DFT results

BaAgAs (space group P6_3/mmc, #194) | r2SCAN+rVV10 | volume: 27.3 A^3/atom; vs measured: volume 27.32 Å³/atom (diffraction)
YFe2SiC (space group Cmcm) | r2SCAN | volume: 13.6 A^3/atom
NdZn11 (space group I4_1/amd, #141) | r2SCAN | volume: 15.5 A^3/atom; vs measured: volume 16.07 Å³/atom (diffraction)
RbNaCoMnSe3 (space group C2/c, #15) | r2SCAN | volume: 27.8 A^3/atom